r2SCAN+rVV10 gives Eu1 H2 N1 O5 in P21, No. 4 a maximum spin moment within an atomic sphere of 5.96 μ_B and a total energy of the lowest non-AM ordering minus that of the lowest AM ordering of -0.3 meV per magnetic atom.

As measured, UAu2Si2 (I4/mmm) has an ordered moment of 0.9 μB (for U, give or take 0.1, in an up-up-down pattern of equal moments, at 2 K, by neutron diffraction and magnetisation, on a single crystal). DFT (r2SCAN) predicts that UAu2Si2 in P4/nmm has a maximum spin moment within an atomic sphere of 2.62 μ_B.

DFT (r2SCAN) gives Gd1 Lu1 O3 in Pnma, No. 62 a maximum spin moment within an atomic sphere of 6.85 μ_B and a total energy of the lowest non-AM ordering minus that of the lowest AM ordering of -0.4 meV per magnetic atom.

Experimentally, Mn1 Zn3 (α) has an ordered moment of 2.5 μB (for Mn, neutron diffraction). DFT (r2SCAN) predicts that Mn1 Zn3 in I4/mmm, No. 139 has a maximum spin moment within an atomic sphere of 3.62 μ_B.

DFT (r2SCAN) predicts that FeCoB2 in Pmc21 has a maximum spin moment within an atomic sphere of 1.76 μ_B and a total energy of the lowest non-AM ordering minus that of the lowest AM ordering of -37 meV per magnetic atom.

DFT (r2SCAN) predicts that N4 Ti1 V3 in Pm-3m, No. 221 has a maximum spin moment within an atomic sphere of 1.34 μ_B.

DFT (r2SCAN) gives Al8 Fe3 Ir4 in Pm-3m, No. 221 a maximum spin moment within an atomic sphere of 0.87 μ_B.

r2SCAN+U predicts that Mn3 O12 P3 Pb1 in Imma, No. 74 has a maximum spin moment within an atomic sphere of 4.23 μ_B and a total energy of the lowest non-AM ordering minus that of the lowest AM ordering of -8.1 meV per magnetic atom.

DFT (r2SCAN) predicts that Al2 Ti4 Zn3 in C2/m, No. 12 has a maximum spin moment within an atomic sphere of 0.85 μ_B.

r2SCAN+U gives Fe3 O24 P6 Sn2 Ti1 in R3, No. 146 a maximum spin moment within an atomic sphere of 4.03 μ_B.

DFT (r2SCAN) predicts that Co1 Mn8 in I4/mmm, No. 139 has a maximum spin moment within an atomic sphere of 3.77 μ_B.

DFT (r2SCAN) gives Sc3Zr3MnBi2 in P-62m a maximum spin moment within an atomic sphere of 2.99 μ_B.

r2SCAN+U+rVV10 gives Na2Mn2Cl7 in C2/m a maximum spin moment within an atomic sphere of 4.08 μ_B.

DFT (r2SCAN) predicts that Mn1 P2 Ru1 Y1 in I-4m2, No. 119 has a maximum spin moment within an atomic sphere of 3.09 μ_B.

r2SCAN+rVV10 gives Br6 Na1 Tc1 Tl1 in P-31c, No. 163 a maximum spin moment within an atomic sphere of 2.19 μ_B.

r2SCAN+U gives Cu2 Mn3 O24 P6 V1 in P1, No. 1 a maximum spin moment within an atomic sphere of 3.28 μ_B.